DFT (PBEsol) predicts that Pd2SiGe2 [Cm] has a density of states within about 0.2 eV of the Fermi level of 0.388 states/eV per atom. r2SCAN meta-GGA gives Nb3TaP4O4 [Cm] a density of states within about 0.4 eV of the Fermi level of 0.254 states/eV per atom. PET-MAD-S 1.6 (machine-learned potential) gives K4HClBr2 [P2/m] (remark: without LO-TO splitting) a top optical phonon of 480 cm-1. HSE06 hybrid DFT gives InAgCl4 [I-4] (under 6 GPa) (remark: doubtful: it relaxed to a cell whose proportions differ from the given one's by over 8%) a calculated smallest direct gap of 3.682 eV. WC gives B2NP [P-4m2] (under biaxial strain of +2% in the (001) plane, other dimensions fixed) an energy relative to the unstrained cell of 11.44 meV/atom and a mean in-plane stress, positive in tension of 10.19 GPa. DFT-LDA gives Zn3Cd2S2Se3 [R3m] a volume of 23.0 Å³/atom. MACE-MPA-0 (machine-learned potential) gives NiAs-type NbS [P63/mmc] (-1.5% biaxial strain in the (10-10) plane) a lowest optical phonon at the zone centre (negative if imaginary) of 137.6 cm⁻¹. DFT (PBEsol) gives zincblende beryllium selenide ((001) biaxial strain, ε = -0.5%) (remark: without LO-TO splitting) a top optical phonon of 513 cm-1. As measured, BeSe (F-43m) has a highest zone-centre phonon of 501 cm⁻¹ (film, Raman scattering). DFT (PBEsol) gives ZrSiC2 [Pmn21] (remark: without LO-TO splitting) a top optical phonon of 852 cm-1. RS-DDH predicts that Cs2Cd2SSe2 [C2/m] (+2% biaxial strain in the (100) plane, other dimensions held) has a calculated band gap of 2.85 eV. HSE06 hybrid DFT predicts that AgYSSe [Cmm2] has a lattice constant a of 9.181 Å, a lattice constant b of 9.696 Å, a lattice constant c of 4.173 Å, a density of 5.504 g/cm³ and a mean distance to the nearest neighbour of 2.682 Å. r2SCAN meta-GGA predicts that AgPtEuGe2 [I-4m2] (remark: not the ground state) has a net moment of 1.38 μB/atom. MACE-MPA-0 (machine-learned potential) predicts that GaCuPtLa [R3m] has a shear modulus (Hill average) of 25.51 GPa, a Young's modulus (Hill average) of 67.95 GPa, an elastic constant C11 of 115.4 GPa, an elastic constant C12 of 52.88 GPa, an elastic constant C13 of 48.21 GPa and an elastic constant C33 of 85.51 GPa. revTPSS gives MoRu [Pm-3m] (on the lattice of VRu) a calculated band gap of 0.00 eV. Experiment gives unstrained Mo0.5Ru0.5 (alloy) a band gap of 0 eV (a metal, no gap). DFT (PBEsol) predicts that silicon diselenide (SiSe2) [I-42d] ((001) biaxial strain, ε = +2.4%) has an energy relative to the unstrained cell of 1.477 meV/atom and a mean in-plane stress, positive in tension of 0.445 GPa. r2SCAN meta-GGA predicts that Sr4Mn4SnGe3 [I4mm] (remark: not the ground state) has a density of states within about 0.4 eV of the Fermi level of 0.407 states/eV per atom, a spin polarisation near the Fermi level of -15.90 % and a largest spin moment on one atom of 4.260 μB. r2SCAN meta-GGA predicts that Al2Ga3N3O3 [Pmm2] has a mean electronic relative permittivity of 3.880 and a long-wavelength refractive index (mean over directions) of 1.970. evGW0@r2SCAN gives In3Na3SeS5 [P31m] a calculated smallest direct gap of 3.233 eV. r2SCAN0 gives VMg3O4 [P2/c] ((100) biaxial strain, ε = -1.2%) a calculated smallest direct gap of 4.908 eV and a largest spin moment on one atom of 2.613 μB. SOGGA gives CsRbLi4I6 [C2/m] (remark: doubtful: it includes the strain energy of another functional's geometry) an energy of formation of -1.42 eV/atom. PET-MAD-S 1.6 (machine-learned potential) gives SnCdRbCsCl6 [R3] an energy of formation of -1.71 eV/atom. DFT-LDA predicts that V2Ta4C3 [P3m1] has an energy of formation of -0.56 eV/atom. DFT (PBEsol) predicts that Co4MoTa [F-43m] (constrained to the HfMoCo4 lattice) has a net moment of 0.22 μB/atom. rVV10 gives BiAsSe [C2/m] (remark: without LO-TO splitting) a top optical phonon of 203 cm-1. rev-vdW-DF2 gives Ag3Cu [Pm-3m] an energy of formation of 0.07 eV/atom. r2SCAN+SOC predicts that In2N [P63mc] has a density of states within about 0.2 eV of the Fermi level of 0.210 states/eV per atom. HLE17 predicts that ZnCd2Mg2Te5 [Imm2] has a hole mass (harmonic mean over directions) of 0.420 m_e. DFT (PBEsol) predicts that AuBa2 [R-3m] has a lowest optical phonon at the zone centre (negative if imaginary) of 59.99 cm⁻¹, a resistivity from phonons at 300 K (in the basal plane) of 45.56 μΩ cm, a resistivity from phonons at 300 K (along c) of 41.39 μΩ cm, an electron-phonon coupling constant λ of 0.358 and an electrons' mean free path at 300 K of 5.665 nm. r2SCAN meta-GGA predicts that HfSiCSn [R3m] (constrained to the GeSiCSn lattice) has a mean distance to the nearest neighbour of 2.080 Å and a mean distance from the Hf site to its 4 nearest neighbours of 2.523 Å. HSE06 hybrid DFT predicts that LaTlSSe [R3m] has a lattice constant a of 4.343 Å, a lattice constant c of 22.79 Å, a density of 6.080 g/cm³, a mean distance to the nearest neighbour of 3.020 Å and a mean distance from Se to its 6 nearest neighbours of 3.161 Å. OFR2 gives PtAl3 [Pmmn] a density of states within about 0.2 eV of the Fermi level of 0.409 states/eV per atom. HSE06 hybrid DFT gives RbK5P2 [P3m1] (-1.5% biaxial strain in the (0001) plane) a volume of 35.3 Å³/atom.